Computed values

When Tl2MoO2S2 (space group C2/c, no. 15) is calculated with PBEsol, the polycrystalline shear wave velocity is 0.921 km s⁻¹ and the Debye temperature from elastic wave velocities is 108.1 K. When Y4Au3Li (space group P4/mmm) is calculated with PBEsol (remark: without LO-TO splitting), the top zone-centre optical mode is 329 cm^-1. When Pd2NiSn (space group Fm-3m, no. 225) (cell parameters taken from Pd2AgSn) is calculated with LAK, the mean density of states in a window of roughly ±0.2 eV centred on EF is 0.914 states/eV per atom, the ⟨vF⟩ is 3.748 10⁵ m/s, the degree of spin polarisation around EF is -53.88 % and the largest local spin magnetic moment μ_spin is 0.875 Bohr magnetons. We ran DD-RSH-CAM on CsKLi2S2 (space group P4mm, no. 99) and found that its computed smallest direct gap is 4.494 eV. When ThNBr (thorium nitride bromide) (space group P4/nmm, no. 129) ((001)-plane biaxial strain: -1.5%) is calculated with r2SCAN, the lowest ω_opt(Γ) (< 0 if imaginary) is 72.50 cm^-1. We ran PBEsol on InAlBSb3 (space group P3m1, no. 156) and found that its volume is 26.9 Å3/atom. When L12 Mn3Ge (space group Pm-3m) (+2.4% uniaxial strain along [001]) is calculated with HSE06 (remark: doubtful), the lowest ω_opt(Γ) (< 0 if imaginary) is 143.4 cm^-1. When RbScO2 (space group P63/mmc) (at 3 GPa) is calculated with LDA, the relative permittivity εr (electronic contribution, averaged over directions) is 4.136, the long-wavelength refractive index n∞ averaged over polarisation directions is 2.034 and the birefringence Δn (ne − no) is -0.125. We ran r2SCAN on PbSc2RuO6 (space group R3, no. 146) (remark: doubtful: two programs disagree under PBEsol) and found that its largest local spin magnetic moment μ_spin is 1.275 Bohr magnetons. We ran MS2 on Ru2Ni3Ag (space group P4/mmm) (remark: doubtful: it includes the strain energy of another functional's geometry) and found that its enthalpy of formation is 0.21 eV atom⁻¹. When ScZr2MgN (space group P4/mmm, no. 123) is calculated with r2SCAN, the volume is 18.3 Å3/atom. We ran PET-OMat-S (machine-learned potential) on VCrTi2Ta2C6 (space group C2, no. 5) and found that its Debye temperature from elastic wave velocities is 685.5 K. We ran r2SCAN+D3(BJ) on Na2TlNbO4 (space group I-42m, no. 121) ((001)-plane biaxial strain: -1%) and found that its energy relative to the unstrained structure is 0.797 meV atom⁻¹ and its ⟨σ∥⟩ (tension positive) is -0.773 GPa. When rocksalt hafnium(III) nitride (space group Fm-3m, no. 225) (+1.6% axial strain along [111] at fixed cross-section) is calculated with r2SCAN, the room-temperature resistivity is 17.1 μΩ-cm. Experimentally, unstrained HfN (Fm-3m) has a resistivity of 33 μΩ cm (295 K, handbook value). We ran HSE06+BSE on CaMg5Se6 (space group C2/m, no. 12) and found that its n_BSE(589 nm) is 2.685. When SrMg2F6 (space group P-31m) is calculated with HSE06, the computed bandgap energy is 9.37 eV. When Ba2ScHfO6 (space group Fm-3m, no. 225) is calculated with HISS, the computed bandgap energy is 0.00 eV. We ran PBEsol+SOC on LaY2TiO (space group P4/mmm, no. 123) (cell parameters taken from LaY2ZrO) and found that its computed bandgap energy is 0.00 eV. We ran PBE0 on Hf2N2S (space group P-3m1, no. 164) ([0001] axis strained uniaxially by +2.25%) and found that its computed bandgap energy is 2.43 eV. We ran r2SCAN on NaHF2 (sodium acid fluoride) (space group R-3m, no. 166) and found that its relative permittivity εr (electronic contribution, averaged over directions) is 1.693, its long-wavelength refractive index n∞ averaged over polarisation directions is 1.301 and its birefringence Δn (ne − no) is 0.072. In the lab, it shows a refractive index of 1.26 (at 589 nm, middle principal value). We ran MACE-MPA-0 (machine-learned potential) on YInS2 (space group P63/mmc) and found that its elastic stiffness coefficient c44 is 18.33 GPa, its Poisson's ratio (Voigt–Reuss–Hill average) is 0.217, its vL (polycrystal) is 3.854 km s⁻¹, its polycrystalline shear wave velocity is 2.317 km s⁻¹ and its Debye temperature from elastic wave velocities is 257.0 K. We ran r2SCAN+rVV10 on VPb2Cl6 (space group C2/m, no. 12) and found that its magnetization M is 0.33 μB per atom. We ran PET-MAD-S 1.6+D3(BJ) (machine-learned potential) on Ga2Al4P3As3 (space group P-4m2, no. 115) and found that its enthalpy of formation is -0.59 eV atom⁻¹. When Hf2PdNi3Al2 (space group P-4m2, no. 115) is calculated with r2SCAN, the mean density of states in a window of roughly ±0.2 eV centred on EF is 0.641 states/eV per atom. We ran PBEsol on Ta2W7 (space group P-3m1, no. 164) and found that its mean density of states in a window of roughly ±0.2 eV centred on EF is 0.348 states/eV per atom, its polycrystalline shear modulus in the Voigt-Reuss-Hill approximation is 138.6 GPa, its VRH-averaged elastic modulus E is 360.1 GPa, its elastic stiffness coefficient c11 is 477.7 GPa, its elastic stiffness coefficient c12 is 199.8 GPa and its elastic stiffness coefficient c13 is 220.0 GPa. We ran HSE06 on Nb11Cu (space group Immm, no. 71) and found that its volume is 17.5 Å3/atom. We ran HSE06 on K2SrCd2S4 (space group C2/m, no. 12) and found that its volume is 28.0 Å3/atom. When Rb2Ag2TiSe4 (space group C222, no. 21) is calculated with PBEsol, the ε(0) is 10.1. We ran r2SCAN on EuC2 (europium dicarbide) (space group I4/mmm, no. 139) ((001)-plane biaxial strain: +3%) and found that its lowest ω_opt(Γ) (< 0 if imaginary) is 187.0 cm^-1. We ran MACE-MPA-0 (machine-learned potential) on Ir3Au (space group R-3m) and found that its K0 is 284 GPa. We ran HSE06 on Sc6Lu2InS3 (space group C2/m, no. 12) and found that its mean density of states in a window of roughly ±0.4 eV centred on EF is 0.769 states/eV per atom. We ran PBEsol on zincblende boron monophosphide (space group F-43m, no. 216) ([110]–[001] shear strain: +4.5%) (remark: without LO-TO splitting) and found that its top zone-centre optical mode is 833 cm^-1. As measured, unstrained BP (zinc blende, F-43m) has a highest zone-centre phonon of 794 cm⁻¹ (300 K, Raman scattering).